DFT results

DFT (PBE) predicts that hcp Zn (-1.2% biaxial strain in the (0001) plane) has a ρλ along the c-axis of 7.019 10⁻¹⁶ Ω m². DFT (PBEsol) gives AuScGe (No. 186) (-4.5% biaxial strain in the (0001) plane, other dimensions held) (remark: doubtful) a phonon-limited basal-plane resistivity at 300 K of 47.22 μΩ·cm, a phonon resistivity ρph parallel to c at T = 300 K of 123.2 μΩ·cm, an EPC constant λ of 0.675 and an electronic mean free path ℓ at 300 K of 46.12 nm. Measurements on unstrained AuScGe (P63mc) find a resistivity of 60 μΩ cm (polycrystal, 300 K). DFT (PBEsol) predicts that NbWC₂ (No. 187) (on the lattice of TaNbC2) has an average nearest-neighbor distance of 2.236 Å and a mean W-site bond distance (CN = 6) of 2.215 Å. DFT (PBEsol) predicts that wulfenite (PbMoO4) (I41/a) has a single-crystal elastic constant C13 of 53.90 GPa, a single-crystal elastic constant C33 of 96.06 GPa, a single-crystal elastic constant C44 of 25.93 GPa, a Poisson's ratio (Voigt–Reuss–Hill average) of 0.341, a longitudinal wave speed cL in a polycrystal of 3.990 km/s and a shear sound speed (polycrystalline) of 1.959 km/s. As measured, it has a C13 of 51 GPa (wulfenite, single crystal, 298 K), a C33 of 93.2 GPa (single crystal), a C44 of 26.7 GPa (single crystal), a Poisson's ratio of 0.35, a longitudinal speed of sound of 3.83 km/s (298 K) and a transverse speed of sound of 1.876 km/s (298 K, Hill average from single-crystal elastic constants, ultrasonic pulse). MACE-MPA-0 (machine-learned potential) gives A15 CoV₃ an E_form of -0.18 eV atom⁻¹. LDA (VWN) predicts that YAg (R-3m) has an electronic DOS in a window of about ±0.4 eV centered on the Fermi energy of 0.818 states/eV per atom. LDA+SOC gives AuCu3-type Pd₃Mg (on the lattice of TiPd3) an electronic DOS in a window of about ±0.2 eV centered on the Fermi energy of 0.913 states/eV per atom and a mean magnitude of the group velocity on the Fermi surface of 3.446 10⁵ m/s. PET-OMAD-S (machine-learned potential) predicts that Cs₄IBr₃ (No. 229) has a shear sound speed (polycrystalline) of 1.346 km/s and an elastic Debye temperature θD of 130.0 K. DFT (r2SCAN) predicts that Cu₂AgPt (No. 119) has an electronic DOS in a window of about ±0.2 eV centered on the Fermi energy of 0.317 states/eV per atom, a mean magnitude of the group velocity on the Fermi surface of 8.474 10⁵ m/s, an isotropic shear modulus μ (Hill approximation) of 32.14 GPa, a Young's modulus (Voigt–Reuss–Hill average) of 90.57 GPa, a single-crystal elastic constant C11 of 180.2 GPa and a single-crystal elastic constant C12 of 166.3 GPa. DFT (r2SCAN) predicts that CuIrTa₂ (No. 139) has a single-crystal elastic constant C13 of 194.8 GPa, a single-crystal elastic constant C33 of 374.1 GPa, a single-crystal elastic constant C44 of 123.9 GPa, a direction-averaged Drude plasma frequency of 5.659 eV, an in-plane Drude plasma frequency of 5.620 eV and an ωp ∥ c of 5.735 eV. DFT (PBEsol) gives AuLi₃ (No. 225) (+3% uniaxial strain along [001]) (remark: doubtful: the differences between the cells may be largely numerical noise or rounding) a (ρλ)_avg over directions of 11.86 10⁻¹⁶ Ω m², a basal-plane resistivity scaling figure of merit (ρ0λ) of 11.85 10⁻¹⁶ Ω m² and a ρλ along the c-axis of 11.88 10⁻¹⁶ Ω m². r2SCAN+D3(BJ) gives B1 NaF a mean atomic volume of 12.0 Å³ per atom. As measured, it has a volume of 12.44 Å³/atom (303 K, diffraction). PBE+D3(BJ) predicts that B1 BaS has a mean atomic volume of 32.4 Å³ per atom. Experiment gives it a volume of 32.58 Å³/atom (diffraction). DFT (PBEsol) predicts that Sc3InN4 (I4/mmm) has a compression modulus of 203 GPa. DFT (LDA) predicts that GaInZnSe₄ (No. 82) has a hole conductivity effective mass (directional harmonic mean) of 0.221 m_0, an isotropic shear modulus μ (Hill approximation) of 24.12 GPa, a Young's modulus (Voigt–Reuss–Hill average) of 61.40 GPa, a single-crystal elastic constant C11 of 66.87 GPa, a single-crystal elastic constant C12 of 41.58 GPa and a single-crystal elastic constant C13 of 32.06 GPa. GW (G0W0 from LDA) gives perovskite CaCsF₃ a theoretical minimum direct band gap of 10.57 eV.